Simulation summary

When SnSi₉ [R3m] is calculated with PET-OMAD-S (machine-learned potential), the elastic constant C44 is 33.85 GPa, the Poisson's ratio (Hill average) is 0.282, the Vickers hardness (empirical estimate) is 6.131 GPa, the longitudinal speed of sound in a polycrystal is 6.793 km/s, the transverse speed of sound in a polycrystal is 3.742 km/s and the elastic Debye temperature is 448.1 K.
We ran PET-OMat-S (machine-learned potential) on ScBi₂BO₆ [R3] and found that its elastic constant C44 is 18.55 GPa, its Poisson's ratio (Hill average) is 0.309, its longitudinal speed of sound in a polycrystal is 4.062 km/s, its transverse speed of sound in a polycrystal is 2.137 km/s and its elastic Debye temperature is 292.1 K.
We ran PET-OMat-S (machine-learned potential) on In2PSb [P3m1] and found that its elastic constant C44 is 16.45 GPa.
When Ir3Ga [Pm-3m] is calculated with rev-vdW-DF2, the elastic constant C44 is 133.7 GPa, the Poisson's ratio (Hill average) is 0.361, the longitudinal speed of sound in a polycrystal is 4.636 km/s, the transverse speed of sound in a polycrystal is 2.162 km/s and the elastic Debye temperature is 297.7 K.
When 2H-InAs is calculated with DFT-PBEsol (remark: doubtful), the elastic constant C44 is 20.63 GPa, the Poisson's ratio (Hill average) is 0.310, the Vickers hardness (empirical estimate) is 3.640 GPa, the longitudinal speed of sound in a polycrystal is 3.962 km/s, the transverse speed of sound in a polycrystal is 2.079 km/s and the elastic Debye temperature is 227.3 K. When InAs (F-43m) is measured, the Poisson's ratio is 0.282 (isotropic average of measured elastic constants), the longitudinal speed of sound is 4.2 km/s, the transverse speed of sound is 2.35 km/s and the Debye temperature is 249 K (bulk value). When InAs (zincblende, F-43m) is measured, the Knoop hardness is 374 kgf/mm² (25 g load).
We ran DFT-PBE on Cu [Fm-3m] and found that its elastic constant C44 is 79.20 GPa, its Poisson's ratio (Hill average) is 0.338, its longitudinal speed of sound in a polycrystal is 4.871 km/s, its transverse speed of sound in a polycrystal is 2.410 km/s and its elastic Debye temperature is 352.2 K. Experimentally, it has a C44 of 75.4 GPa (at room temperature, by averaging published measurements, on single crystals), a Poisson's ratio of 0.34 (isotropic), a longitudinal speed of sound of 5.01 km/s (298 K), a transverse speed of sound of 2.26 km/s (293 K, isotropic solid) and a Debye temperature of 347 K (compiled low-temperature limit).
We ran DFT-PBEsol on In₃Ga₂AlAs₆ [P3m1] and found that its elastic constant C44 is 25.30 GPa, its Poisson's ratio (Hill average) is 0.284, its Vickers hardness (empirical estimate) is 4.646 GPa, its longitudinal speed of sound in a polycrystal is 4.417 km/s, its transverse speed of sound in a polycrystal is 2.426 km/s and its elastic Debye temperature is 273.8 K.
When Mn₃Co₃AsP₂ [P6̄2m] is calculated with PET-OMat-S (machine-learned potential), the elastic constant C44 is 77.82 GPa.
When NbN [I4₁md] is calculated with PET-OMAD-S (machine-learned potential), the elastic constant C44 is 167.9 GPa, the Poisson's ratio (Hill average) is 0.241, the longitudinal speed of sound in a polycrystal is 8.057 km/s, the transverse speed of sound in a polycrystal is 4.706 km/s and the elastic Debye temperature is 705.6 K. In experiments on NbN (hexagonal epsilon-NbN, P63/mmc), the Poisson's ratio is 0.272 (ceramic, 300 K, ultrasonic interferometry), the longitudinal speed of sound is 8.77 km/s (ceramic, 300 K, ultrasonic interferometry), the transverse speed of sound is 4.91 km/s (ceramic, 300 K, ultrasonic interferometry) and the Debye temperature is 738 K (ceramic, 300 K, from elastic constants, ultrasonic interferometry).
When PbAlAsSe [P4/mmm] is calculated with PET-OMat-S (machine-learned potential), the elastic constant C44 is 18.91 GPa, the Poisson's ratio (Hill average) is 0.285, the longitudinal speed of sound in a polycrystal is 3.771 km/s, the transverse speed of sound in a polycrystal is 2.069 km/s and the elastic Debye temperature is 236.3 K.
We ran DFT (LDA) on B₂NAs [P4̄m2] and found that its elastic constant C44 is 210.7 GPa, its Poisson's ratio (Hill average) is 0.164, its Vickers hardness (empirical estimate) is 27.75 GPa, its longitudinal speed of sound in a polycrystal is 9.630 km/s, its transverse speed of sound in a polycrystal is 6.107 km/s and its elastic Debye temperature is 950.5 K.
We ran DFT-r2SCAN on B2 RhAl and found that its elastic constant C44 is 122.5 GPa, its Poisson's ratio (Hill average) is 0.289, its longitudinal speed of sound in a polycrystal is 6.626 km/s, its transverse speed of sound in a polycrystal is 3.611 km/s and its elastic Debye temperature is 507.5 K.
When Ni₂CuInSb [P3m1] is calculated with MACE-MPA-0 (machine-learned potential), the elastic constant C44 is 40.52 GPa, the Poisson's ratio (Hill average) is 0.310, the longitudinal speed of sound in a polycrystal is 4.381 km/s, the transverse speed of sound in a polycrystal is 2.301 km/s and the elastic Debye temperature is 302.6 K.
When wurtzite CuCl [P63mc] is calculated with MACE-MPA-0 (machine-learned potential), the elastic constant C44 is 8.82 GPa, the Poisson's ratio (Hill average) is 0.383, the longitudinal speed of sound in a polycrystal is 3.462 km/s, the transverse speed of sound in a polycrystal is 1.509 km/s and the elastic Debye temperature is 186.7 K. In the lab, CuCl (sphalerite, F-43m) shows a Debye temperature of 240 K (300 K). In the lab, CuCl (zincblende, F-43m) shows a Poisson's ratio of 0.396 (Hill average from single-crystal stiffnesses, ultrasonic pulse), a longitudinal speed of sound of 3.512 km/s (Hill average from single-crystal stiffnesses, ultrasonic pulse) and a transverse speed of sound of 1.456 km/s (Hill average from single-crystal stiffnesses, ultrasonic pulse).
When Au [Fm-3m] is calculated with PBE+rVV10L, the elastic constant C44 is 30.97 GPa. In experiments on Au (Fm-3m), the C44 is 41.95 GPa (fcc, single crystal, 300 K).
We ran DFT-PBE on chalcopyrite CdSnAs2 [I-42d] and found that its elastic constant C44 is 28.25 GPa, its Poisson's ratio (Hill average) is 0.296, its longitudinal speed of sound in a polycrystal is 3.789 km/s, its transverse speed of sound in a polycrystal is 2.040 km/s and its elastic Debye temperature is 218.8 K. When it is measured, the transverse speed of sound is 2.06 km/s and the Debye temperature is 234.4 K (T -> 0 K).
When InGa₄As₂Sb₃ [I4̄m2] is calculated with DFT-PBEsol (remark: doubtful), the elastic constant C44 is 36.89 GPa, the Poisson's ratio (Hill average) is 0.279, the Vickers hardness (empirical estimate) is 4.285 GPa, the longitudinal speed of sound in a polycrystal is 4.089 km/s, the transverse speed of sound in a polycrystal is 2.265 km/s and the elastic Debye temperature is 249.5 K.
We ran PET-OMat-S (machine-learned potential) on PbSi₂ [P3m1] (constrained to the SnSi₂ lattice) and found that its elastic constant C44 is 25.34 GPa.
When L12 NbCo₃ [Pm3̄m] (external pressure of 7.5 GPa) is calculated with DFT-PBEsol, the elastic constant C44 is 201.4 GPa, the Poisson's ratio (Hill average) is 0.271, the longitudinal speed of sound in a polycrystal is 7.181 km/s, the transverse speed of sound in a polycrystal is 4.025 km/s and the elastic Debye temperature is 596.3 K.
When Pb₄S₂SeTe [P3m1] is calculated with PET-OMat-S (machine-learned potential), the elastic constant C44 is 8.29 GPa, the Poisson's ratio (Hill average) is 0.397, the longitudinal speed of sound in a polycrystal is 2.537 km/s, the transverse speed of sound in a polycrystal is 1.047 km/s and the elastic Debye temperature is 105.3 K.
We ran DFT-PBE on AgCd [Pm-3m] and found that its elastic constant C44 is 45.67 GPa and its Poisson's ratio (Hill average) is 0.396.
When In2GaPSb2 [P3m1] is calculated with DFT (LDA) (remark: doubtful), the elastic constant C44 is 25.41 GPa, the Poisson's ratio (Hill average) is 0.283, the Vickers hardness (empirical estimate) is 4.231 GPa, the longitudinal speed of sound in a polycrystal is 4.095 km/s, the transverse speed of sound in a polycrystal is 2.252 km/s and the elastic Debye temperature is 243.9 K.
When SrAl₂PbO₆ [P4/mmm] is calculated with MACE-MPA-0 (machine-learned potential), the elastic constant C44 is 68.16 GPa.
When VMo₃N₄ [P3̄m1] is calculated with MACE-MPA-0 (machine-learned potential), the elastic constant C44 is 182.6 GPa, the Poisson's ratio (Hill average) is 0.299, the longitudinal speed of sound in a polycrystal is 8.832 km/s, the transverse speed of sound in a polycrystal is 4.726 km/s and the elastic Debye temperature is 736.2 K.
We ran PET-OMat-S (machine-learned potential) on Sn₃Si₃CGe₅ [P3m1] and found that its elastic constant C44 is 35.24 GPa.
We ran DFT-PBE on AuIn2 [Fm-3m] and found that its elastic constant C44 is 19.94 GPa, its Poisson's ratio (Hill average) is 0.345, its longitudinal speed of sound in a polycrystal is 2.894 km/s, its transverse speed of sound in a polycrystal is 1.407 km/s and its elastic Debye temperature is 161.1 K. In experiments on it, the Debye temperature is 187 K (CaF2 type, calorimetric, extrapolated to 0 K).
We ran PET-OMat-S (machine-learned potential) on Li₄WO₄ [I4/m] and found that its elastic constant C44 is 24.40 GPa, its Poisson's ratio (Hill average) is 0.314, its longitudinal speed of sound in a polycrystal is 5.061 km/s, its transverse speed of sound in a polycrystal is 2.635 km/s and its elastic Debye temperature is 398.0 K.
When InAlO₃ [R3̄c] is calculated with MACE-MPA-0 (machine-learned potential), the elastic constant C44 is 77.74 GPa, the Poisson's ratio (Hill average) is 0.370, the longitudinal speed of sound in a polycrystal is 6.277 km/s, the transverse speed of sound in a polycrystal is 2.848 km/s and the elastic Debye temperature is 439.9 K.
When Mg2PBr [R3m] is calculated with PET-OMat-S+D3(BJ) (machine-learned potential), the elastic constant C44 is 7.78 GPa and the Poisson's ratio (Hill average) is 0.350.
When Y₂Sc₂Al₃N₇ [R3̄m] is calculated with PET-MAD-S 1.6 (machine-learned potential), the elastic constant C44 is 139.5 GPa, the Poisson's ratio (Hill average) is 0.226, the longitudinal speed of sound in a polycrystal is 8.759 km/s, the transverse speed of sound in a polycrystal is 5.211 km/s and the elastic Debye temperature is 774.5 K.
When HfPtSi [F4̄3m] is calculated with DFT (LDA), the elastic constant C44 is 89.46 GPa.
We ran PET-OMAD-S (machine-learned potential) on In₂GaPAs₂ [P3m1] and found that its elastic constant C44 is 25.41 GPa.